First-principles data

| crystal | symmetry | system | theory | remark | result | experiment |
|---|---|---|---|---|---|---|
| CuZr | Cm | -1.2% biaxial strain in the (100) plane | DFT (PBE) | - | density of states within about 0.2 eV of the Fermi level 0.980 states/eV per atom | - |
| rhombohedral Al2LaO6Y | R32 | +1.2% uniaxial deformation along [11-20] | DFT (PBEsol) | doubtful: the cells may differ in a second way, such as a distortion that only some of them made, so their differences needn't come from the stated change | lowest optical phonon at the zone centre (negative if imaginary) -91.72 cm⁻¹; mean electronic relative permittivity 4.516 | - |
| willemite-II silicon nitride | - | -1.5% isotropic strain within the (110) plane | GFN1-xTB (tight binding) | - | volume 10.2 Å³/atom | unstrained Si3N4 (P63/m): volume 10.40 Å³/atom (295 K, diffraction) |
| β-tin silicon | I41/amd | - | SCC-DFTB (tight binding) | - | longitudinal speed of sound in a polycrystal 9.549 km/s; transverse speed of sound in a polycrystal 5.409 km/s; elastic Debye temperature 702.3 K | Si (Fd-3m): transverse speed of sound 5.39 km/s (single crystal); Si (cubic, Fd-3m): longitudinal speed of sound 8.98 km/s (0 K); Si (diamond, Fd-3m): Debye temperature 650 K |